Calculated properties

Task: estimate the DD-PBE0 result for Al6Se5S in No. 156 (+1.5% isotropic strain within the (0001) plane).
Answer: calculated Eg^dir 2.835 eV

Q: What does LDA give for C2H2N2O in No. 62 (under 4 GPa pressure)?
A: The calculated Eg^dir is 3.355 eV.

Task: estimate the LDA result for MgZn2Cl6 in No. 12 (at the lattice parameters of MgMn2Cl6).
Answer: calculated Eg^dir 4.224 eV

As measured, GeO2 (rutile, P42/mnm) has a band gap of 4.68 eV.
Q: What does HSE06 give for GeO2 in C2/m?
A: The calculated Eg^dir is 5.601 eV.

Q: What does HSE12 give for Ba2SrSb2 in No. 164?
A: The calculated Eg^dir is 1.269 eV and the hole effective mass mh* harmonically averaged over directions is 0.312 m_0.

Q: What does rSCAN give for HgGa2Te2Se2 in No. 1?
A: The calculated Eg^dir is 1.175 eV.

Task: estimate the HSE06 result for Ba3CaAg4Se2Te2F4 in No. 107 (+0.8% isotropic strain within the (001) plane).
Answer: calculated Eg^dir 1.935 eV, E(ε) − E(0) 0.483 meV atom⁻¹ and avg. in-plane stress (+ = tension) 0.485 GPa

Task: estimate the HSE06 result for HfSn2PtS8 in No. 156 (+1.2% isotropic strain within the (0001) plane).
Answer: calculated Eg^dir 2.259 eV and median optical transition energy 5.461 eV

Task: estimate the PBEsol result for La2YIn3S6 in No. 12 (+1.5% isotropic strain within the (010) plane).
Answer: calculated Eg^dir 1.474 eV

Task: estimate the HSE06+D3 result for CClF3 in Cmc21.
Answer: calculated Eg^dir 8.693 eV

Q: What does LDA give for TiPtS4 in P-3m1 (remark: doubtful: the gap is so narrow that the bands may be crossed or inverted)?
A: The calculated Eg^dir is 0.367 eV.

Task: estimate the mTASK result for Pb3SnSe2Te2 in No. 160.
Answer: calculated Eg^dir 1.260 eV

Q: What does PBEsol0 give for C4H12F4O2S2Ge2 in No. 2 (under 4.5 GPa pressure)?
A: The calculated Eg^dir is 6.017 eV.

Task: estimate the HSE06 result for SrAsP2 in No. 2.
Answer: calculated Eg^dir 1.529 eV, G_Hill 27.20 GPa, polycrystalline Young's modulus (Hill) 68.44 GPa, νH 0.258, aggregate compressional wave velocity VP 4.588 km s⁻¹ and speed of sound (shear waves, polycrystal) 2.620 km s⁻¹

Task: estimate the r2SCAN+D3(BJ)-ATM result for C14H10N2 in No. 14.
Answer: calculated Eg^dir 2.764 eV

Q: What does B3LYP give for MgCN2 in No. 166 (uniaxial strain ∥ [0001]: -1%)?
A: The calculated Eg^dir is 6.267 eV.

Task: estimate the r2SCAN+D3(BJ)-ATM result for CO2 in No. 60 (under 2 GPa pressure).
Answer: calculated Eg^dir 7.418 eV

Q: What does vdW-DF-cx give for Rb3RhClF5 in No. 8?
A: The calculated Eg^dir is 1.941 eV.

Task: estimate the GW (G0W0 from r2SCAN) result for Sc3Ga3WO12 in No. 146 (at the lattice parameters of Sc3In3WO12).
Answer: calculated Eg^dir 4.951 eV

Q: What does M06 give for CdHg2Zn2Se5 in R3m?
A: The calculated Eg^dir is 1.273 eV.

Task: estimate the MVS result for Ag2GeTe3 in No. 36.
Answer: calculated Eg^dir 0.961 eV

Q: What does r²SCAN give for SrTlO6I in No. 149 (remark: doubtful: two programs disagree under PBEsol)?
A: The calculated Eg^dir is 2.243 eV.

Experimentally, MoTe2 (P63/mmc) has a smallest direct gap of 1.06 eV (roughly, as the A exciton's energy, at an unstated temperature, by spectroscopic ellipsometry, on exfoliated multilayer flakes).
Q: What does DD-r2SCANH give for α-MoTe2 (under +3% shear between [11-20] and [0001])?
A: The calculated Eg^dir is 1.309 eV.

Task: estimate the HSE06 result for Ga3Y4BN8 in P3m1.
Answer: calculated Eg^dir 1.521 eV